Simulation summary

Calculations on AgCu2Sn [F-43m] with PET-OMat-S (machine-learned potential) yield an average volume per atom of 16.4 A^3/atom.

Calculations on Tl$_2$InVF$_6$ [Fm-3m, cubic] with PBEsol yield a DOS within ~0.2 eV of E$_F$ of 0.745 states/eV per atom, a spin polarization ratio near the Fermi energy of 100 % and a max. atomic spin moment m$_s$ of 1.787 μB.

With PBE, we obtain for gamma titanium aluminide an average volume per atom of 16.2 A^3/atom.

Calculations on ZnSnSSe [Amm2, orthorhombic] (under an applied pressure of 6 GPa) with r²SCAN+rVV10 yield a DOS within ~0.2 eV of E$_F$ of 0.227 states/eV per atom and a Fermi velocity averaged over the Fermi surface of 5.397 10⁵ m/s.

Calculations on tetragonal BaTiO3 [P4mm] (at 2 GPa) with PBEsol (remark: without LO-TO splitting) yield a highest optical phonon frequency at Γ of 507 cm⁻¹. In experiments on BaTiO3 (P4mm) at ambient pressure, the highest zone-centre phonon is 515 cm⁻¹ (single crystal, Raman).

With MACE-MPA-0 (machine-learned potential), we obtain for Cd$_2$InSbO$_2$ [I4/mmm, tetragonal] an E$_f$ of -0.65 eV per atom.

Calculations on Ti7C2N5 [C2/m] (C2/m order with 43% unlike pairs) with PBE yield an average volume per atom of 9.7 A^3/atom.

With LDA, we obtain for Hf$_2$ZrCN$_2$ [C2/m, monoclinic] (atomic ordering with C2/m symmetry) a DOS within ~0.4 eV of E$_F$ of 0.247 states/eV per atom.

With HSE06@PBE, we obtain for In$_4$Ga$_2$P$_5$As [Pm, monoclinic] (+1% isotropic strain within the (100) plane) a computed lowest direct band-gap energy E$_{dir}$ of 0.972 eV.

Calculations on niobium(V) oxide [Pmmn, orthorhombic] ((010) plane strained biaxially by +2.25%, remaining dimensions unchanged) with PBE yield an effective mass of electrons of 0.76 m_0. In experiments on unstrained Nb2O5 (phase not stated), the electron mass is 3 m_e (density-of-states).

With CHGNet 0.3.0 (machine-learned potential), we obtain for Cd4P6ICl [C2] (+1.6% biaxial strain in the (010) plane) an average volume per atom of 24.5 A^3/atom.

With AM05, we obtain for Rb$_2$NiTe$_2$ [Immm, orthorhombic] (uniaxial strain ∥ [010]: -1%) an average volume per atom of 33.4 A^3/atom.

With PBEsol, we obtain for anti-CdI2-type Ti2O [P-3m1] (at 2 GPa) an a of 2.943 angstrom, a c of 4.715 angstrom, a crystal density of 5.246 g cm⁻³, an avg. NN distance r$_{NN}$ of 2.106 angstrom, a minimum first-shell coordination distance d$_{min}$ of O of 2.106 angstrom and a longest O bond length in the first coordination shell of 2.106 angstrom. When Ti2O (anti-CdI2 type, P-3m1) at ambient pressure is measured, a = 2.959 Å (298 K). When Ti2O (hexagonal, P-3m1) at ambient pressure is measured, the density is 5 g/cm³ (X-ray density).

Calculations on zinc metastannate [C2/m, monoclinic] (uniaxial strain ∥ [010]: +2%) with LAK yield a computed band gap E$_g$ of 1.55 eV. Measurements on unstrained ZnSnO3 (R-3) find a band gap of 3.7 eV (powder, optical absorption).

With PET-OMat-S (machine-learned potential), we obtain for MnFe$_2$ [Fmmm, orthorhombic] (-1.5% isotropic strain within the (001) plane) an E$_{strain}$ of 5.697 meV/atom and a half-trace of the in-plane stress tensor (compression negative) of -5.574 GPa.

Calculations on HfZr$_4$CN$_4$ [Imm2, orthorhombic] with PET-OMAD-S (machine-learned potential) yield a G$_{Hill}$ of 141.0 GPa, a modulus of elasticity (Hill average) of 352.2 GPa, a ν (Hill average) of 0.249, a longitudinal wave velocity of the polycrystalline aggregate of 7.026 km/s, a transverse elastic wave velocity in the polycrystal of 4.064 km/s and a θ$_D$ from elastic constants of 588.4 K.

Calculations on GeSi$_2$N$_4$ [Pm, monoclinic] ((001) plane strained biaxially by +2%, remaining dimensions unchanged) with GFN1-xTB (tight binding) yield a computed band gap E$_g$ of 3.51 eV.

With r2SCAN, we obtain for Ti$_3$W$_2$Al$_{11}$ [P4mm, tetragonal] (remark: doubtful: the average over energy may be far from the value at the Fermi level itself, and can even change the other way) a DOS within ~0.4 eV of E$_F$ of 0.362 states/eV per atom.

With PBE, we obtain for HfSc$_3$N$_4$ [Pm-3m, cubic] a compression modulus of 221 GPa.

With PBE, we obtain for ScYO$_3$ [R-3c, rhombohedral] (under an applied pressure of 5 GPa) an effective mass of electrons of 0.69 m_0.

With r2SCAN, we obtain for Ge$_7$C$_3$ [Imm2, orthorhombic] (remark: doubtful) a DOS within ~0.2 eV of E$_F$ of 0.041 states/eV per atom.

Calculations on TiVO$_4$ [I-4m2, tetragonal] with MACE-MPA-0 (machine-learned potential) (remark: without LO-TO splitting) yield a highest optical phonon frequency at Γ of 463 cm⁻¹.

Calculations on BaPbHf2O6 [P4/mmm] with r2SCAN (remark: doubtful) yield an orientationally averaged effective hole mass (harmonic average) of 0.595 m_0.

With SevenNet-l3i5 (machine-learned potential), we obtain for Li$_2$NbAsO$_6$ [R3, rhombohedral] a G$_{Hill}$ of 33.83 GPa, a modulus of elasticity (Hill average) of 88.91 GPa, a C$_{11}$ of 206.3 GPa, a C$_{12}$ of 97.53 GPa, a C$_{13}$ of 20.77 GPa and a C$_{33}$ of 102.9 GPa.

With PBEsol, we obtain for Co4Ni4Ge3Si5 [Pm] an E$_f$ of -0.51 eV per atom.

With PBE, we obtain for Au$_2$CuIn [P4/mmm, tetragonal] (+1% isotropic strain within the (001) plane) an a of 4.262 angstrom, a c of 3.875 angstrom, a crystal density of 13.50 g cm⁻³, an avg. NN distance r$_{NN}$ of 2.880 angstrom, a minimum first-shell coordination distance d$_{min}$ of Cu of 2.880 angstrom and a longest Cu bond length in the first coordination shell of 3.014 angstrom.

Calculations on ordered Ta$_{0.5}$Nb$_{0.5}$AsO$_5$ [Pm, monoclinic] with r2SCAN yield a crystal density of 6.095 g cm⁻³, an avg. NN distance r$_{NN}$ of 1.828 angstrom, an a of 3.720 angstrom, a cell length b of 3.569 angstrom, a c of 12.09 angstrom and a β (conventional cell) of 97.76 °.

Calculations on ordered Ba$_{0.5}$Ca$_{0.5}$HfO$_3$ [P4/mmm, tetragonal] with PBE yield an average volume per atom of 14.4 A^3/atom.

Calculations on ordered Mg$_{0.5}$Cd$_{0.5}$Co$_2$O$_3$ [P3m1, trigonal] ((0001) plane strained biaxially by +2.25%, remaining dimensions unchanged) with PBE yield a net spin moment of 1.00 Bohr magnetons per atom.

With GFN1-xTB (tight binding), we obtain for tungsten disulfide [P6$_3$/mmc, hexagonal] (uniaxial strain ∥ [11-20]: +2%) an E$_{strain}$ of 3.901 meV/atom and a uniaxial tensile stress (negative in compression) of 3.589 GPa.

Calculations on PbVCO [P3m1, trigonal] (lattice parameters set to PbSnCO values) with rev-vdW-DF2 yield an avg. NN distance r$_{NN}$ of 1.982 angstrom and a V-site bond length averaged over the 4 nearest neighbours of 2.025 angstrom.

Calculations on InBSb$_2$ [P-4m2, tetragonal] (uniaxial strain ∥ [001]: -1.5%) with PBEsol yield an E$_{strain}$ of 1.408 meV/atom and a uniaxial tensile stress (negative in compression) of -1.137 GPa.